Calculated properties

With DFT-HSE06, we obtain for cubic Ag3 Na1 Se4 Zr1 (space group P4̄3m, cubic) a calculated smallest direct gap of 2.678 eV, a reciprocal of the direction-averaged inverse hole effective mass of 0.656 m₀, a polycrystalline shear modulus in the Voigt-Reuss-Hill approximation of 11.06 GPa, an E_Hill of 29.42 GPa, an elastic stiffness coefficient c11 of 51.03 GPa and an elastic stiffness coefficient c12 of 17.78 GPa.
With PBEsol+DMFT, we obtain for hexagonal MoTe₂ a maximum dynamically screened moment of a d shell in the paramagnetic state of 0.028 μ_B and a max. d-shell μ_inst of 1.787 μ_B.
With SevenNet-0 (machine-learned potential), we obtain for triclinic Al3 Ga1 In4 O12 (space group P1̄, triclinic) a formation energy of -2.11 eV atom⁻¹.
With TPSS, we obtain for hexagonal C2 Hf4 Se1 Sn1 (space group P6̄m2, hexagonal) a formation energy of -1.09 eV atom⁻¹.
With DFT-HSE06, we obtain for orthorhombic Bi2 Pd1 Sn1 (space group Cmmm, orthorhombic) (using the PdSnSb₂ cell parameters) a calculated E_gap of 0.00 eV.
With DFT-HSE06, we obtain for Zn4SSeTe2 (space group R3m) a calculated E_gap of 1.40 eV.
Calculations on beta-Na₃SbS₄ with DFT-r2SCAN yield an average volume per atom of 23.0 A^3/atom. As measured, Na3SbS4 (P-421c) has a volume of 23.39 Å³/atom (diffraction).
Calculations on tetragonal Cr1 Sb2 (space group I4/mcm, tetragonal) with SCAN yield a density of states N(E) averaged over approximately EF ± 0.4 eV of 0.593 states/eV per atom, a degree of spin polarisation around EF of 18.50 % and a largest single-site spin moment (m_max) of 3.503 μ_B. Measurements on Cr1 Sb2 (phase not stated) find an ordered moment of 1.94 μB (for Cr, 4 K, neutron diffraction).
With DFT-PBEsol, we obtain for TlMgInI2Br4 (space group C2) a formation energy of -1.09 eV atom⁻¹.
Calculations on TaNbVN3 (space group P-6) with DFT-PBEsol yield an elastic stiffness coefficient c33 of 663.8 GPa, an elastic stiffness coefficient c44 of 174.8 GPa, a polarization-averaged intraband plasma energy of 2.827 eV, a Drude ħω_p (ab-plane component) of 2.882 eV, a c-axis Drude plasma frequency of 2.712 eV and a directionally averaged resistivity–mean free path product of 26.24 10⁻¹⁶ Ω m².
With HSE12s, we obtain for cubic Ca4 O13 Sc6 (space group I4̄3m, cubic) (remark: doubtful) a reciprocal of the direction-averaged inverse hole effective mass of 7.945 m₀.
Calculations on trigonal Ge2 S10 Sn3 (space group P3̄m1, trigonal) with r2SCAN+rVV10 yield an average electron effective mass of 0.55 m₀.
Calculations on MnHg3Se4 (space group P-42m) with DFT-PBEsol yield a compression modulus of 52 GPa.
With MACE-MPA-0 (machine-learned potential), we obtain for tetragonal Ag1 Pd1 Zr1 (space group P4/nmm, tetragonal) a polycrystalline shear modulus in the Voigt-Reuss-Hill approximation of 40.01 GPa, an E_Hill of 106.7 GPa, an elastic stiffness coefficient c11 of 138.0 GPa, an elastic stiffness coefficient c12 of 99.65 GPa, an elastic stiffness coefficient c13 of 87.44 GPa and an elastic stiffness coefficient c33 of 139.2 GPa.
Calculations on trigonal C1 Mo1 N5 Ti5 (space group P3m1, trigonal) with DFT-PBEsol yield an average volume per atom of 9.5 A^3/atom.
Calculations on LaWN3 (space group Pmc21) with DFT-PBEsol yield a lowest zone-center optical phonon frequency (negative if imaginary) of -128.2 1/cm.
Calculations on trigonal Cd4 S2 Se1 Te1 (space group P3m1, trigonal) with DFT-r2SCAN (remark: without LO-TO splitting) yield a highest-frequency Γ mode without LO–TO splitting of 287 1/cm.
Calculations on hexagonal Se1 Ti1 (space group P6̄m2, hexagonal) with r2SCAN+rVV10 yield a density of states N(E) averaged over approximately EF ± 0.2 eV of 0.192 states/eV per atom and an average band velocity magnitude at EF of 2.256 10⁵ m/s.
Calculations on Pb2Sn2HgS5 (space group Cm) (+0.75% biaxial strain in the (010) plane) with DFT-PBEsol yield a lowest zone-center optical phonon frequency (negative if imaginary) of 24.46 1/cm.
Calculations on BaAgIn6 (space group P4/mmm) with DFT-PBEsol (remark: doubtful) yield a density of states N(E) averaged over approximately EF ± 0.2 eV of 0.285 states/eV per atom.
Calculations on orthorhombic Mg1 Se3 Zn2 (space group Pmn2₁, orthorhombic) with DFT-HSE06 yield a calculated E_gap of 2.71 eV.
With DFT-PBEsol, we obtain for cubic WO₃ ([001]–[110] shear strain: +6.75%) a ΔE vs. the undeformed cell of 13.53 meV per atom and a shear stress τ of 4.664 GPa.
With evGW0@r2SCAN, we obtain for BeZn2S2Se (space group P3m1) a calculated smallest direct gap of 3.604 eV.
Calculations on Na2MgSiTe4 (space group I-42m) (on the lattice of Na2MgSiSe4) with DFT-HSE06 (remark: without LO-TO splitting) yield a highest-frequency Γ mode without LO–TO splitting of 384 1/cm.
Calculations on monoclinic I6 Mg1 Pb2 (space group C2/m, monoclinic) (+3% axial strain along [010] at fixed cross-section) with HSE06+D3(BJ) yield a calculated smallest direct gap of 3.292 eV, a ΔE vs. the undeformed cell of 3.613 meV per atom and a σ (uniaxial, tension positive) of 0.983 GPa.
With DFT-PBEsol, we obtain for Mn3ZnO4 (space group P-43m) (remark: not the ground state) a net magnetization of 1.87 Bohr magnetons per atom.
Calculations on tetragonal Mo1 Pt4 (space group I4/m, tetragonal) (ε_biax = +0.5% in the (001) plane) with PET-OMat-S (machine-learned potential) yield a lowest zone-center optical phonon frequency (negative if imaginary) of 106.2 1/cm.
Calculations on rhombohedral Bi1 In1 O3 (space group R3̄, rhombohedral) with DFT-HSE06 yield a calculated E_gap of 2.84 eV.
With B3PW91, we obtain for SrS2 (space group Immm) a calculated smallest direct gap of 3.130 eV.
With HISS, we obtain for monoclinic Ge1 Sn3 (space group C2/m, monoclinic) an average volume per atom of 31.3 A^3/atom.
Calculations on rhombohedral Ge1 Pb2 Si7 (space group R3m, rhombohedral) with PET-OMAD-S (machine-learned potential) (remark: without LO-TO splitting) yield a highest-frequency Γ mode without LO–TO splitting of 458 1/cm.
Calculations on rhombohedral Ni2 O6 Sb1 Sc1 (space group R3, rhombohedral) with DFT-r2SCAN (remark: not the ground state) yield a formation energy of -2.00 eV atom⁻¹.